r2SCAN gives cubic AuNZr3 (space group No. 221) a V/N of 18 Å3/atom.
optB86b-vdW gives trigonal AgTe2Y (space group No. 156) a V/N of 31 Å3/atom.
optB86b-vdW predicts that tetragonal STl (space group No. 140) has a V/N of 26 Å3/atom. Experiment gives STl (I4/mcm) a volume of 25.76 Å³/atom (diffraction).
HSE06+D3 gives In2SbAs (space group Pmc21) a V/N of 30 Å3/atom.